Calculated properties

LDA predicts that Cs<sub>2</sub>SnClBr<sub>5</sub> (I4mm) has an E<sub>f</sub> of -1.61 eV atom⁻¹.

r2SCANh gives V<sub>3</sub>GaO<sub>8</sub> (Cm) (uniaxial strain ε = -3.6% along [010]) a magnetization M of 0.17 μ_B/atom.

MACE-MPA-0+D3(BJ) (machine-learned potential) gives zinc-blende ZnSe (F-43m) (at 0.5 GPa) a volume per atom of 22.7 A^3/atom. Experimentally, ZnSe (F-43m) at ambient pressure has a volume of 22.55 Å³/atom (diffraction).

HSE06 predicts that Pd<sub>5</sub>Ge (R32) has a theoretical E<sub>g</sub> of 0.00 eV.

HSE06 gives MgTlO6Br (P312) a softest optical mode frequency at q = 0 (negative if unstable) of 90.78 1/cm.

MACE-MPA-0 (machine-learned potential) gives YBiO2Se (Cmcm) a v<sub>t</sub> (polycrystal) of 1.659 km/s and an elastic-constant Debye temperature T<sub>D</sub> of 210.3 K.

PBEsol gives Ti<sub>2</sub>VPt (P4/mmm) a volume per atom of 14.8 A^3/atom.

PBEsol predicts that NbVS5 (Pnma) (remark: without LO-TO splitting) has a top zone-centre optical mode of 531 1/cm.

LDA gives ScSb<sub>2</sub>O<sub>4</sub>Cl (P4/mmm) a volume per atom of 13.8 A^3/atom.

MS-PBEl gives In<sub>7</sub>Zn<sub>2</sub> (P-31m) an E<sub>f</sub> of 0.07 eV atom⁻¹.

HSE06 predicts that ScY<sub>2</sub>N<sub>3</sub> (Immm) has a theoretical E<sub>g</sub> of 0.99 eV.

LDA gives V<sub>2</sub>AuC (R3m) an average DOS within approximately ±0.2 eV of the Fermi level of 0.597 states/eV per atom and a Fermi-surface average of v<sub>F</sub> of 3.133 10⁵ m/s.

PBEsol gives ordered GeS<sub>0.2</sub>Se<sub>0.6</sub>Te<sub>0.2</sub> (R3m) (under biaxial strain of +0.5% in the (0001) plane) a softest optical mode frequency at q = 0 (negative if unstable) of 40.77 1/cm.

optB88-vdW gives Au2AgCoIn2 (P-4m2) (remark: not the ground state) an average DOS within approximately ±0.2 eV of the Fermi level of 0.632 states/eV per atom, a degree of spin polarisation around E<sub>F</sub> of -39.83 % and a largest atomic spin magnetic moment of 1.732 Bohr magnetons.

SevenNet-l3i5 (machine-learned potential) predicts that Ti<sub>8</sub>CN (Fm-3m) has a softest optical mode frequency at q = 0 (negative if unstable) of 89.54 1/cm.

MACE-MPA-0 (machine-learned potential) gives Cs<sub>2</sub>SrMnI<sub>5</sub>Br (I4mm) an E<sub>f</sub> of -1.49 eV atom⁻¹.